DFT (LDA) gives BaAg2TiS4 [I222] a formation energy of -1.16 eV/atom. PBE+D4 predicts that the (100) Br3 Cs1 Sr1 surface [Pnma] (8.4 Å thin film) has an ionization potential of 6.50 eV. r2SCAN+rVV10 gives Si substituting for Al in Mo2CuNiAl8 [P4/mmm] (1 in 16) a density of states within about 0.4 eV of the Fermi level of 0.179 states/eV per atom. HSE06@PBE predicts that Ga2 Rb1 Se2 Te2 Tl1 [F222] has a calculated band gap of 1.90 eV. HSE06@PBE gives the (110) In1 P1 surface (16.6 Å thin film) an ionization potential of 5.57 eV. Measurements on it find an ionisation energy of 5.85 eV ((110) face, photoemission). WC gives the (11-20) ordered Sc0.5Al0.5N surface [R-3m] (4.5 Å thin film) (remark: doubtful: it includes the strain energy of another functional's geometry) a surface energy of 3.28 J/m2. DFT-PBE predicts that ordered Ga0.5Al0.5P [P3m1] has a volume of 20.9 Å³/atom. rev-vdW-DF2 predicts that a sheet of C [R-3m] (3 layers thick) has a cleavage energy of 0.35 J/m2. WC gives the (110) Cu1 Ni1 surface [C2/m] (9.5 Å thin film) a work function of 4.33 eV. PET-OMat-S (machine-learned potential) gives Hf1 N4 Si2 [Pm] a volume of 12.5 Å³/atom. PET-OMAD-S (machine-learned potential) predicts that the (11-20) ordered PbS0.5Se0.5 surface [R-3m] (6.4 Å thin film) has a surface energy of 0.63 J/m2. DFT (LDA) predicts that a sheet of In1 Se4 V1 [P2/m] (1L nanosheet) has a magnetic moment of 0.00 μB/atom. DFT-PBEsol predicts that a N_O center in Ag5 O6 Pb2 [P-31m] (x_N = 5.56%) has a density of states within about 0.4 eV of the Fermi level of 0.093 states/eV per atom. optB88-vdW gives the (110) Mo2 W1 surface [I4/mmm] (8.9 Å thin film) (remark: doubtful: it includes the strain energy of another functional's geometry) a surface energy of 3.17 J/m2. DFT-r2SCAN gives PdIn [Pm-3m] a density of states within about 0.4 eV of the Fermi level of 0.319 states/eV per atom. DFT-PBEsol gives α-cristobalite SiO2 [P4_12_12] a lattice constant a of 5.014 Å, a lattice constant c of 6.976 Å, a density of 2.276 g/cm³, a mean distance to the nearest neighbour of 1.630 Å and a mean distance from Si to its 4 nearest neighbours of 1.630 Å. Experiment gives it a = 4.97, c = 6.94 Å (low-cristobalite) and a density of 2.3 g/cm³ (cristobalite, tetragonal). DFT-HSE06 gives a V_P^{0} center (next to 1 Ga and 3 In) in Ga2 In1 P3 [P6_3mc] (36-atom supercell) a calculated widest gap near the Fermi level of 0.486 eV, a calculated gap between filled and empty levels of 0.022 eV, a net spin moment of the cell of 1 μB and a largest spin moment on one atom of 0.236 μB. DFT (LDA) predicts that the (10-10) C1 Hf2 N1 surface [P-3m1] (10.9 Å thin film) has a surface energy of 2.97 J/m2. DFT-HSE06 predicts that ordered MgSe0.5S0.5 [P4/mmm] (remark: doubtful: it includes the strain energy of another functional's geometry) has an energy of mixing from MgS and MgSe in the Fm-3m structure of 22.24 meV/atom. r2SCAN+D3(BJ) gives a sheet of ordered W0.5Mo0.5S2 [Cm] (2 layers thick) (remark: doubtful) an ionization potential of 5.52 eV. BLYP+D3 predicts that an In_Zn center in ordered Hg0.5Zn0.5S [P3m1] (on 1 of 9 sublattice sites) has a calculated widest gap near the Fermi level of 0.422 eV and a calculated gap between filled and empty levels of 0.000 eV. r2SCAN+SOC predicts that a N_i^{0} center in Au5 Cu1 Sn6 [R-3] (24-atom simulation cell, with respect to the elemental phases) (remark: doubtful: it includes the strain energy of another functional's geometry) has a formation energy of 1.72 eV. SevenNet-0 (machine-learned potential) gives the (100) O6 Sr2 Ti1 Zr1 surface [I4/m] (11.2 Å thin film) a surface energy of 0.91 J/m2. HSEsol gives CuCrBr4 [P2/m] a largest spin moment on one atom of 3.015 μB.